BaB2O3(OH)2 (P2/c): calculated and measured properties

Volume
- lab: 9.91 Å³/atom (293 K, diffraction)
- calculated, r2SCAN meta-GGA: 9.88 Å³/atom